DFT results

Task: estimate the HSE06 result for Hg2Zn2Se3Te [P-4m2].
Answer: computed Eg (direct) 0.554 eV

In the lab, Ga (Cmcm) at ambient pressure shows a volume of 18.63 Å³/atom (220 K, diffraction).
Task: estimate the PET-OMat-S (machine-learned potential) result for Ga (elemental gallium) [R-3m] (at 3 GPa).
Answer: volume 21.5 Å³ per atom

Task: estimate the SevenNet-0 (machine-learned potential) result for Sr2Mg3O5 [Immm].
Answer: heat of formation -2.59 eV/atom

In experiments on Sc3InN (Pm-3m), the volume is 17.60 Å³/atom (diffraction).
Q: What does PET-OMat-S (machine-learned potential) give for antiperovskite Sc3InN [Pm-3m]?
A: The volume is 17.9 Å³ per atom.

Q: What does r2SCAN give for MgHgTeSe [Cm]?
A: The heat of formation is -0.74 eV/atom.

Task: estimate the PET-OMAD-S (machine-learned potential) result for InGaP2 [P-4m2] (m/n superlattice, m = 2, n = 2).
Answer: average lattice thermal conductivity at 300 K 31.96 W m-1 K-1, lattice thermal conductivity perpendicular to the c axis at 300 K 35.28 W m-1 K-1, lattice contribution to the c-axis thermal conductivity at 300 K 25.31 W m-1 K-1 and directionally averaged lattice thermal conductivity at 300 K without isotope scattering 32.79 W m-1 K-1

Task: estimate the LDA result for Ca3Mg3Ge2O2 [Fmm2].
Answer: heat of formation -1.41 eV/atom

Q: What does PBEsol give for Pb3GeS4 [Amm2] (at the lattice parameters of Pb3SnS4) (remark: doubtful)?
A: The direction-averaged optical dielectric constant is 15.96 and the isotropically averaged refractive index n(λ → ∞) is 3.995.

Q: What does AFQMC give for zinc-blende SiGe [F-43m]?
A: The cohesive energy is 4.369 eV/atom.

Task: estimate the r2SCAN result for Ta4WMoPt2 [Amm2].
Answer: heat of formation -0.34 eV/atom

Task: estimate the r2SCAN+D3(BJ) result for Cs2Li2Cd2Se3S [C2].
Answer: hole eff. mass (directional harmonic avg.) 0.709 mₑ

Task: estimate the PBEsol result for CdHg3Zn2Se6 [P3m1].
Answer: lowest Γ-point phonon frequency excluding acoustic modes (imaginary reported as negative) 17.86 cm^-1, average lattice thermal conductivity at 300 K 1.067 W m-1 K-1, lattice thermal conductivity perpendicular to the c axis at 300 K 1.270 W m-1 K-1 and directionally averaged lattice thermal conductivity at 300 K without isotope scattering 1.077 W m-1 K-1

Q: What does PBEsol give for NaLiZnSeS [Cm]?
A: The static εr is 10.1.

Q: What does r2SCAN give for YSc3Pd4 [P4/mmm]?
A: The volume is 18.8 Å³ per atom.

Task: estimate the HSE06 result for MnCuZn6 [P4/mmm] (-1% (001) biaxial strain) (remark: doubtful).
Answer: E_strained − E_unstrained 0.856 meV/atom

Q: What does r2SCAN give for MgSn4SeTe4 [I4mm] (remark: doubtful: the gap is so narrow that the bands may be crossed or inverted)?
A: The computed Eg (direct) is 0.131 eV.

Task: estimate the PET-MAD-S 1.6 (machine-learned potential) result for TiTaNb4N6 [P-6m2].
Answer: bulk modulus 246 GPa

Task: estimate the N12 result for CuMgPtSb [F-43m].
Answer: lowest Γ-point phonon frequency excluding acoustic modes (imaginary reported as negative) 74.92 cm^-1

Task: estimate the PBEsol result for cubic caesium potassium antimonide (-3% (001) biaxial strain).
Answer: E_strained − E_unstrained 5.533 meV/atom and half-trace of the in-plane stress tensor (compression negative) -0.766 GPa

Task: estimate the LDA result for BaCaTe2 [R3m] (on the lattice of BaSrTe2).
Answer: computed electronic band gap 1.62 eV

Q: What does PBEsol give for NbRhCo2Ni2 [Imm2]?
A: The ΔE_mix vs. F-43m NbRhNi4 and F-43m NbRhCo4 is 24.18 meV/atom, the Poisson's ratio νH in the Hill approximation is 0.290, the polycrystalline longitudinal elastic wave velocity vl is 6.221 km s⁻¹, the shear sound speed (polycrystalline) is 3.382 km s⁻¹ and the elastic Debye temperature θD is 492.2 K.

Q: What does PBEsol give for Ag6Au2TeSe3 [R3]?
A: The heat of formation is -0.01 eV/atom.

Q: What does HSE06 give for Ba2Sb2O7 [Imma] (remark: without LO-TO splitting)?
A: The maximum zone-center phonon frequency (no LO-TO splitting) is 753 cm^-1.

Q: What does PBEsol give for MnIr2 [Cmmm] (+1.2% uniaxial strain along [010])?
A: The volume is 13.3 Å³ per atom.